LDA run on MnSbO2I in No. 11, lattice fixed to that of CdSbO2I finished: total magnetic moment per atom = 1.00 μB per atom
PBEsol run on Hf2Mn3Fe in No. 166 finished: total magnetic moment per atom = 0.55 μB per atom
MS0 run on Fe7NiN2 in No. 139 finished: total magnetic moment per atom = 1.88 μB per atom
r2SCAN run on Eu4STe3 in No. 12 finished: total magnetic moment per atom = 3.50 μB per atom
PBEsol run on Fe3Ge in No. 221, -1.6% (001) biaxial strain finished: total magnetic moment per atom = 1.55 μB per atom [measured: unstrained Fe3Ge (Pm-3m): net moment 1.65 μB/atom (by magnetisation measurements)]
r2SCAN run on Ag2MnGeS4 in No. 82 finished: total magnetic moment per atom = 0.00 μB per atom
r2SCAN run on SrMoF6 in No. 87, under uniaxial strain of +2% in the [110] direction, other dimensions fixed finished: total magnetic moment per atom = 0.25 μB per atom
PBEsol+SOC run on LiRuBr4 in No. 82 (remark: doubtful: a missing or small moment may come from starting with too little spin, or none) finished: total magnetic moment per atom = 0.17 μB per atom
HISS run on Cu3Au-type VPt3, -1.5% uniaxial deformation along [001] finished: total magnetic moment per atom = 0.32 μB per atom [measured: unstrained VPt3 (Cu3Au type, Pm-3m): saturation moment per atom 0.0253 μB (atomically ordered)]
r2SCAN run on hexagonal Mn3Ge, -0.75% uniaxial deformation along [0001] finished: total magnetic moment per atom = 2.59 μB per atom [measured: unstrained Mn3Ge (D0_22, I4/mmm): saturation moment per atom 0.23 μB (298 K, composition Mn3.4Ge)]
HSE06 run on Ni8AgAu in No. 10 (remark: doubtful: the cell isn't fully relaxed) finished: total magnetic moment per atom = 0.75 μB per atom
WC run on MoRhNi in P63/mmc finished: total magnetic moment per atom = 0.23 μB per atom
LAK run on TaCrSiC3 in No. 156, lattice fixed to that of TaMoSiC3 finished: total magnetic moment per atom = 0.46 μB per atom
PBEsol run on CrAg5 in No. 65 (remark: doubtful: it relaxed to a cell whose proportions differ from the given one's by over 8%) finished: total magnetic moment per atom = 0.00 μB per atom
HSE06 run on Hf2ZrCrN2 in No. 38 finished: total magnetic moment per atom = 0.35 μB per atom
r2SCAN run on LaGd2In3 in No. 123 finished: total magnetic moment per atom = 2.53 μB per atom
TPSS run on TiAs in No. 187, -3% (0001) biaxial strain finished: total magnetic moment per atom = 0.37 μB per atom
LDA run on MnCd3O4 in Pmmm finished: total magnetic moment per atom = 0.00 μB per atom
HSE06 run on FeGa in No. 191 finished: total magnetic moment per atom = 1.22 μB per atom
r2SCAN run on ilmenite-type CoTiO3 finished: total magnetic moment per atom = 0.60 μB per atom
HSE06 run on Ru3Ga in No. 225 finished: total magnetic moment per atom = 0.73 μB per atom
PBEsol run on MnPtNi2N in No. 123 finished: total magnetic moment per atom = 0.00 μB per atom
r2SCAN run on Lu6CoO12 in No. 148 finished: total magnetic moment per atom = 0.16 μB per atom
PBEsol run on Mg3Sc4Rh in P4/mmm (remark: doubtful) finished: total magnetic moment per atom = 0.02 μB per atom
r2SCAN run on FeNi4 in No. 71 finished: total magnetic moment per atom = 1.16 μB per atom [measured: Fe0.2Ni0.8 (alloy, Fm-3m): saturation moment per atom 1.03 μB (magnetisation)]
HSE06 run on AlFeB2O6 in No. 148 (remark: not the ground state) finished: total magnetic moment per atom = 0.50 μB per atom
HSE06 run on TiVO4 in No. 30 finished: total magnetic moment per atom = 0.17 μB per atom
PBEsol run on Co4Cu5 in No. 139 finished: total magnetic moment per atom = 0.71 μB per atom
LDA+U run on Cu2SnGeO6 in No. 25 (remark: not the ground state) finished: total magnetic moment per atom = 0.20 μB per atom
PBEsol run on V3GaO8 in No. 8, -2.4% uniaxial deformation along [010] finished: total magnetic moment per atom = 0.17 μB per atom
PBEsol run on V2Co3 in No. 139 (remark: doubtful) finished: total magnetic moment per atom = 0.36 μB per atom
BLYP+SOC run on RhCo3Pt2 in No. 10 finished: total magnetic moment per atom = 1.07 μB per atom